Calculated properties

We ran r2SCAN+rVV10 on monoclinic PbBe(OH)4 (C2) and found that its net magnetic moment μ is 0.00 μB per atom. We ran r2SCAN+rVV10 on Pb3(CO3)2F2 (Cm) and found that its theoretical density is 7.44 g/cm³, its energy relative to competing phases is 10 meV/atom and its atomization energy per atom is 5.12 eV/atom. When orthorhombic CsAuHg intermetallic (Cmcm) is calculated with r²SCAN, the theoretical density is 7.81 g/cm³ and the atomization energy per atom is 1.76 eV/atom. We ran PBE0 on orthorhombic BaMgF4 (barium magnesium fluoride) (Cmc21) and found that its calculated energy band gap is 9.93 eV. Measurements on it find an optical gap of 9.5 eV (absorption onset from transmission and excitation spectra). When Ta4V2Ni3Si3 (Amm2) is calculated with r²SCAN, the volume per atom is 13.5 Å^3/atom. When monoclinic LuRuO4 (lutetium ruthenium oxide) (P2/c) is calculated with r²SCAN, the ΔH_f is -2.25 eV/atom. When monoclinic LiBe2(BO3)F2 (Cc) is calculated with r²SCAN, the ΔH_f is -3.00 eV/atom. We ran r2SCAN+U on Cs2K2Ni3F10 (I4/mmm) and found that its volume per atom is 14.9 Å^3/atom. When monoclinic SeO3Cl2 (Cm) is calculated with HSE06, the calculated direct band gap is 4.17 eV. We ran GGA-PBE on tetragonal TbCr2Si2 (terbium chromium silicide) (I4/mmm) and found that its theoretical density is 6.45 g/cm³, its energy relative to competing phases is 57 meV/atom and its density of states at the Fermi level is 0.35 per eV per atom. We ran r²SCAN on monoclinic KCr3S5 (potassium chromium sulfide) (C2/m) and found that its volume per atom is 19.1 Å^3/atom. We ran r2SCAN+rVV10 on Pb2GeS4 (P21/c) and found that its net magnetic moment μ is 0.00 μB per atom. We ran r²SCAN on LiCuF4 (P-3) and found that its ΔH_f is -2.17 eV/atom. When rhombohedral SrRhF6 (strontium rhodium fluoride) (R-3) is calculated with r²SCAN (remark: the magnetic order is undecided), the net magnetic moment μ is 0.12 μB per atom. When cubic CaVO2 (calcium vanadium oxide) (Fd-3m) is calculated with r²SCAN, the calculated direct band gap is 1.56 eV. We ran HSE06 on hexagonal KTe (potassium telluride) (P63/mmc) and found that its calculated energy band gap is 1.46 eV.